CsK2Cu3As2 (cesium potassium copper arsenide) (R-3m) (at 4 GPa) was studied in PET-OMat-S (machine-learned potential), where its mean atomic volume equals 24 A^3/atom.
LiHSe (Cc) was studied in r2SCAN, where its mean atomic volume equals 18 A^3/atom.
the Ba-Sr-La-Ca compound Ba2SrLa3Ca6 (I4mm) was studied in HSE12s, where its mean atomic volume equals 47 A^3/atom.
the Pt-Cu-Zn compound Pt2CuZn (Fm-3m) was studied in HSE06, where its mean atomic volume equals 14 A^3/atom.
Within PET-MAD-S 1.6+D3(BJ) (machine-learned potential), rhombohedral Bi2Te3 (R-3m) is found to have a mean atomic volume of 35 A^3/atom. As measured, it has a volume of 33.95 Å³/atom (diffraction).
ZrHf2CN2 (Imm2) was studied in PET-OMat-S (machine-learned potential), where its mean atomic volume equals 12 A^3/atom.
NbTa2W3 (Cmm2) was studied in optPBE-vdW, where its mean atomic volume equals 17 A^3/atom.
8H-SiC (at 6 GPa) was studied in PET-MAD-S 1.6 (machine-learned potential), where its mean atomic volume equals 10 A^3/atom. In the lab, SiC (8-layer polytype, P63mc) at ambient pressure shows a volume of 10.34 Å³/atom (diffraction).